DFT results

Task: estimate the HSEsol result for trigonal SnSi5 (11-20) [P3m1] (4.0 Å film, hydrogen-capped).
Answer: E_vac − E_CBM 2.80 eV

Task: estimate the DFT (PBE) result for neutral interstitial Mo (Mo_i) in orthorhombic WMo3S8 [Pmm2] (24-atom cell, from the pure elements) (remark: doubtful: it includes the strain energy of another functional's geometry).
Answer: ΔE_f 2.75 eV

Q: What does r2SCAN+rVV10 give for tetragonal HfZrSi2O8 [I-4m2]?
A: The computed largest energy gap near the Fermi level is 5.205 eV and the computed E_LUMO − E_HOMO is 5.205 eV.

Q: What does PBEsol+D3(BJ) give for an atomically thin sheet of 1T-SnSSe (4 layers) (remark: doubtful)?
A: The valence band maximum below the vacuum level is 5.52 eV.

Q: What does PBE+D3(BJ) give for an atomically thin sheet of 2H-WSSe (1 layer)?
A: The computed minimum vertical band gap is 1.818 eV.
Experimentally, WSSe (alloy, P63/mmc) has an optical gap of 1.77 eV (1 layer, micro-photoluminescence peak).

Task: estimate the optB88-vdW result for an As atom occupying a C lattice site (As_C) (site 2 of 3) in monoclinic Ge5C3 [Cm] (16.7% As).
Answer: near-Fermi-level density of states (DOS, window half-width ≈ 0.4 eV) 0.194 states/eV per atom

Task: estimate the DFT (PBEsol) result for hexagonal AgCl (10-10) [P6_3mc] (7.3 Å film).
Answer: average nearest-neighbour interatomic distance 2.478 Å, geometric slab thickness excluding atomic radii 3.708 Å and closest atom–atom distance 2.423 Å

Task: estimate the PBE+D3(BJ) result for B1 RbCl (001) (6.5 Å film).
Answer: valence band maximum below the vacuum level 6.02 eV

Q: What does DFT (PBE) give for rhombohedral ZnSiSe3 (11-20) [R3c] (6.5 Å film) (remark: doubtful: the cells may differ in a second way, such as a distortion that only some of them made, so their differences needn't come from the stated change)?
A: The valence band maximum below the vacuum level is 5.41 eV.

Q: What does DFT-LDA give for N substituting for S (site 4 of 4) in NbMo3S8 [Imm2] (3.12% N) (remark: doubtful: the average over energy may be far from the value at the Fermi level itself, and can even change the other way)?
A: The near-Fermi-level density of states (DOS, window half-width ≈ 0.4 eV) is 0.246 states/eV per atom.

Task: estimate the DFT (PBEsol) result for monoclinic Hf6C5 [C2/m].
Answer: formation energy -1.00 eV/atom

Task: estimate the DFT-LDA result for Co substituting for Mn in Cu2Sb-type MnAlGe [P4/nmm] (12.5% Co).
Answer: near-Fermi-level density of states (DOS, window half-width ≈ 0.4 eV) 0.590 states/eV per atom, spin polarization around the Fermi energy -35.99 %, total spin moment m_s of the cell 10.72 Bohr magnetons and largest on-site spin moment 1.760 Bohr magnetons

Task: estimate the rev-vdW-DF2 result for an atomically thin sheet of monoclinic MoSeTe [C2/m] (2 layers).
Answer: E_vac − E_CBM 4.19 eV

Task: estimate the DFT (PBE) result for a neutral Cd-site vacancy (V_Cd) (site 2 of 3) in trigonal Mg3Cd3SeTe5 [P3m1] (36-atom cell).
Answer: mean outward displacement of first-shell atoms from the defect site -0.249 Å and largest displacement magnitude among host-lattice atoms 0.263 Å

Q: What does DFT (PBEsol) give for a N atom occupying a Si lattice site (N_Si) in cubic Li2MgSi [P-43m] (1 in 8)?
A: The substitution energy is 0.85 eV.

Q: What does PW91 give for an atomically thin sheet of SnSeTe (remark: doubtful)?
A: The electron work function is 4.99 eV.

Q: What does DFT (PBE) give for thortveitite-type In2Ge2O7 (110) (10.6 Å film)?
A: The valence band maximum below the vacuum level is 7.38 eV.

Task: estimate the PET-OMAD-S (machine-learned potential) result for tetragonal LaSn2Pb [P4/mmm].
Answer: modulus of rigidity (Hill average) 15.05 GPa, modulus of elasticity (Hill average) 41.28 GPa, maximum zone-centre vibrational frequency of the computational cell 130.0 cm-1, mixing enthalpy with respect to Pm-3m LaSn3 and Pm-3m LaPb3 0.668 meV atom⁻¹, Hill-averaged Poisson ratio 0.371 and speed of sound (longitudinal, polycrystalline) 2.895 km s⁻¹

Q: What does DFT (PBEsol) give for the neutral C interstitial (C_i) in rhombohedral CaMgGe2Si2 [R3m] (24-atom cell)?
A: The largest displacement magnitude among host-lattice atoms is 0.699 Å.

Q: What does PET-OMat-S (machine-learned potential) give for trigonal AuCuSb2 (10-10) [P-3m1] (14.8 Å film)?
A: The surface energy γ is 0.36 J m⁻².

Q: What does r2SCAN meta-GGA give for trigonal GaAlPAs (11-20) [P3m1] (9.8 Å film)?
A: The average nearest-neighbour interatomic distance is 2.368 Å, the geometric slab thickness excluding atomic radii is 8.419 Å and the closest atom–atom distance is 2.286 Å.

Q: What does MACE-MPA-0 (machine-learned potential) give for a neutral S-site vacancy (V_S) in trigonal NiS [P-3m1] (36-atom cell, Ni-rich)?
A: The ΔE_f is 0.02 eV.

Task: estimate the DFT (PBEsol) result for rhombohedral MnZnTe2 (11-20) [R3m] (6.5 Å film) (remark: not the ground state).
Answer: magnetic moment 1.25 μ_B/atom

Task: estimate the RPBE+D3 result for tetragonal KInTe2 (101) [I4/mcm] (11.4 Å film).
Answer: E_vac − E_CBM 3.38 eV